compound	symmetry	case	functional	remark	result	experiment
C2H6Zn	P21/c	at 2 GPa	LDA	doubtful	directionally averaged hole effective mass (harmonic mean) 1.930 mₑ	-
Ta2CdBr6	C2/m	-	r2SCAN+D3(BJ)	-	cell length a 14.95 Å; unit cell dimension b 3.576 Å; c-axis length 9.021 Å; crystallographic density D_x 6.931 g/cc; average nearest-neighbor distance ⟨d_NN⟩ 2.677 Å; cell angle beta (conventional cell) 108.7 deg	-
Ag3Cu2NiIn2	R3m	-	SevenNet-l3i5 (machine-learned potential)	-	E_form 0.03 eV atom⁻¹	-
InZrN2	R-3m	-	r²SCAN	-	crystallographic density D_x 7.710 g/cc; average nearest-neighbor distance ⟨d_NN⟩ 2.319 Å	-
Ti4MoCo	Cmmm	-	LDA	-	mean density of states in a window of roughly ±0.2 eV centred on E_F 1.434 states/eV per atom	-
La4PtSeS2	Imma	Imma order with 62% unlike pairs	HSE06	doubtful: it includes the strain energy of another functional's geometry	E_form -2.01 eV atom⁻¹	-
CaNi3Si2	P6/mmm	-	PET-OMat-S (machine-learned potential)	-	V/N 14.0 Å³/atom	-
fcc Ru	-	-	GFN1-xTB (tight binding)	-	V/N 14.0 Å³/atom	Ru (P63/mmc): volume = 13.55 Å³/atom (diffraction)
CuGaSnSe4	I-4	-	PBEsol	-	m_e* 0.06 mₑ	-
LaPdPtGe2	F222	I-4m2 order	optB88-vdW	-	mean density of states in a window of roughly ±0.4 eV centred on E_F 0.628 states/eV per atom	-
CdZnTe2	P-4m2	-	HSEsol	-	photon energy at which the absorption coefficient reaches 10 μm⁻¹ 2.794 eV; optical reflectance for 589 nm light 25.30 %; n(589 nm) 3.015; imaginary part of the refractive index at 589 nm 0.153; n(193 nm) 1.982; imaginary part of the refractive index at 193 nm 2.379	-
Zr3Co2In3	P-62m	-	revTPSS	-	mean density of states in a window of roughly ±0.2 eV centred on E_F 0.557 states/eV per atom	-
ScPO4	Cmcm	-	PBEsol	doubtful	directionally averaged hole effective mass (harmonic mean) 1.790 mₑ	-
fluorite-type PtAl2	Fm-3m	+2% uniaxial strain along [111]	BEEF-vdW	-	V/N 17.8 Å³/atom	unstrained PtAl2 (Fm-3m): volume = 17.20 Å³/atom (diffraction)
Sr2Ti2As2OF2	I4/mmm	on the lattice of Sr2Ti2Sb2OF2	PBEsol	-	mean density of states in a window of roughly ±0.2 eV centred on E_F 0.400 states/eV per atom	-
Al2STe2	Imm2	-	BLYP	-	lowest q = 0 optical phonon frequency ν_opt (minus sign if imaginary) 73.27 1/cm	-
Si5Ge6C	Pm	at 6 GPa	LDA	-	mean density of states in a window of roughly ±0.4 eV centred on E_F 0.070 states/eV per atom	-
willemite-type Zn2GeO4	-	-3% uniaxial strain along [0001]	r²SCAN	-	V/N 13.1 Å³/atom	unstrained Zn2GeO4 (R-3): volume = 13.41 Å³/atom (diffraction)
Ti2ZnGa	P4/mmm	+1.2% biaxial strain in the (001) plane	TM	-	mean density of states in a window of roughly ±0.2 eV centred on E_F 0.874 states/eV per atom; mean magnitude of the group velocity on the Fermi surface 2.419 10⁵ m/s; E_strained − E_unstrained 0.798 meV/atom; average in-plane stress (tensile positive) 0.905 GPa	-
AlB2N2P	P3m1	-	ωB97X	-	calculated bandgap 5.69 eV	-
NbAl2Co	I4/mmm	spins ferromagnetic	PBEsol	-	net spin moment 0.18 μ_B/atom	-
BaOsF6	R-3	-	HSE06	-	maximum atom-resolved spin moment 1.244 μB	-
Pd7Ge	Fm-3m	-	PET-OMAD-S (machine-learned potential)	-	E_form -0.21 eV atom⁻¹	-
Pb2Mg2SSe3	P4mm	-1.5% biaxial strain in the (110) plane	M06-SX	-	calculated bandgap 1.63 eV	-
CoNi2Zn	P4mm	-	MACE-MPA-0 (machine-learned potential)	-	K_0 174 GPa	-
HfSnO4	I-4m2	-	r2SCAN+rVV10	doubtful: it includes the strain energy of another functional's geometry	E_form -2.89 eV atom⁻¹	-
TiMoTaO6	P-31c	-1.5% uniaxial strain along [11-20]	r²SCAN	-	maximum atom-resolved spin moment 2.408 μB; E_strained − E_unstrained 2.283 meV/atom; tension-positive uniaxial stress -4.115 GPa	-
NbV2O6	P42/mnm	-	r²SCAN	-	calculated bandgap 0.00 eV	-
AgNCO	R3m	-	LDA	-	calculated bandgap 1.61 eV	-
Y3PdLi2	P4/mmm	-	PET-OMat-S (machine-learned potential)	-	V/N 24.1 Å³/atom	-
MgSc2Ir	P4/mmm	-	r²SCAN	-	mean density of states in a window of roughly ±0.2 eV centred on E_F 0.534 states/eV per atom; mean magnitude of the group velocity on the Fermi surface 4.354 10⁵ m/s; Hill shear modulus 37.09 GPa; Young's modulus E in the Hill approximation 95.00 GPa; elastic constant C11 156.7 GPa; elastic constant C12 23.39 GPa	-
Ag3Cd2SbO6	C2/m	-	r²SCAN	-	Hill shear modulus 26.03 GPa; Young's modulus E in the Hill approximation 72.46 GPa; Poisson's ratio (Hill) 0.392; aggregate compressional wave velocity V_P 4.556 km/s; aggregate shear-wave velocity V_S 1.920 km/s	-